Calculated properties

Within r2SCAN+rVV10, Hf1 Pb2 Pd9 (P-3m1) (remark: doubtful: it includes the strain energy of another functional's geometry) is found to have a ΔH_f of -0.52 eV/atom.
Within DFT-r2SCAN, SrBa2YTe4 (P2/m) (on the lattice of SrCa2YTe4) is found to have a Debye temperature derived from elastic moduli of 229.4 K.
Within DFT-r2SCAN, L21 NbCo2Al (ε = -1.5% along [001], all other strain components zero) is found to have a density of states within about 0.2 eV of the Fermi energy of 0.211 states/eV per atom, a mean magnitude of the group velocity on the Fermi surface of 4.599 10⁵ m/s, a spin polarization ratio near the Fermi energy of 99.97 % and a maximum atom-resolved spin moment of 1.175 Bohr magnetons. Experimentally, unstrained NbCo2Al (Fm-3m) has an ordered moment of 0.67 μB (for Co).
Within DFT-r2SCAN, Sr3Cr2O8 (R-3m) (+1.5% uniaxial strain along [0001], other dimensions held) is found to have a density of states within about 0.4 eV of the Fermi energy of 0.381 states/eV per atom, a spin polarization ratio near the Fermi energy of 100 %, a maximum atom-resolved spin moment of 1.004 Bohr magnetons, a total energy per atom referenced to zero strain of 1.740 meV/atom and a uniaxial stress (tension positive) of 2.939 GPa.
C2 Mo1 Nb1 (P-6m2) (5 GPa) was studied in DFT-HSE06, where its density of states within about 0.2 eV of the Fermi energy equals 0.308 states/eV per atom and its mean magnitude of the group velocity on the Fermi surface equals 5.891 10⁵ m/s.
W2Mo2SeTe7 (P3m1) (-1% uniaxial strain along [1-100]) was studied in DFT (LDA), where its electron effective mass m* equals 0.79 mₑ.
Bi1 Co2 F9 (P321) was studied in optB88-vdW, where its total magnetic moment per atom equals 0.60 μB per atom.
ilmenite-type ZnGeO3 was studied in DFT-r2SCAN, where its electron effective mass m* equals 0.25 mₑ.
Ni3Au3Ga2 (Pmmm) was studied in PBEsol+DMFT, where its calculated band gap equals 0.00 eV.
Al1 Ni1 Ti6 (Pm-3) (biaxial ε_∥ = +1%, (001) plane) was studied in DFT-HSE06, where its density of states within about 0.2 eV of the Fermi energy equals 0.757 states/eV per atom, its total energy per atom referenced to zero strain equals 2.089 meV/atom and its mean biaxial stress (tension positive) equals 2.136 GPa.
Sr2Ca3Pt2 (C2/m) was studied in DFT-HSE06, where its ΔH_f equals -0.65 eV/atom.
Within rigid-ion Morse (force field), Mg8SnSi3O16 (Pm) is found to have a lowest optical phonon frequency at Γ (imaginary shown as negative) of 34.14 1/cm.
Al5 Nb1 Ti6 (Cmmm) (biaxial ε_∥ = +1.6%, (010) plane) was studied in PET-OMAD-S (machine-learned potential), where its mean atomic volume equals 16.3 Å³/atom.
hcp Al (P63/mmc) (+0.8% axial strain in the [0001] direction) was studied in DFT-PBEsol (remark: doubtful: the k-mesh, or the interpolation on it, may be too coarse), where its total energy per atom referenced to zero strain equals 0.598 meV/atom and its uniaxial stress (tension positive) equals 1.472 GPa.
Mn1 Pd9 Ta2 (I4/mmm) (-2.4% axial strain in the [100] direction) was studied in DFT-r2SCAN (remark: not the ground state), where its total magnetic moment per atom equals 0.42 μB per atom.
SrZnBiSb (I4/mmm) was studied in DFT-HSE06, where its ΔH_f equals -0.62 eV/atom.
Within DFT-PBEsol, F6 Pb2 Zn1 (I4/mmm) (lattice fixed to that of Ba2ZnF6) is found to have a calculated direct gap E_g,dir of 3.830 eV.
V3PO7 (R3m) (spins parallel) was studied in PBE0 (remark: doubtful: the k-points may have missed a band edge, or a crossing of bands), where its calculated band gap equals 3.70 eV.
Within DFT-PBEsol, Ni3 Rh2 (I4/mmm) is found to have a ΔH_f of 0.07 eV/atom.
Co3 Pd2 Si5 (P4/mmm) was studied in DFT-PBEsol, where its mean atomic volume equals 11.7 Å³/atom.
Within DFT-r2SCAN, O1 P3 Zr4 (Cmmm) is found to have a density of states within about 0.2 eV of the Fermi energy of 0.514 states/eV per atom.
Mn1 Sb3 Zr5 (P63/mcm) (in the ferromagnetic phase) was studied in DFT-PBEsol, where its total magnetic moment per atom equals 0.14 μB per atom.
Al4 As5 In2 Sb1 (P3m1) (4 GPa) was studied in PET-OMat-S (machine-learned potential), where its mean atomic volume equals 25.0 Å³/atom.
MnAu3In (P21/m) was studied in DFT-PBEsol, where its density of states within about 0.2 eV of the Fermi energy equals 0.315 states/eV per atom, its spin polarization ratio near the Fermi energy equals -7.03 % and its maximum atom-resolved spin moment equals 3.945 Bohr magnetons.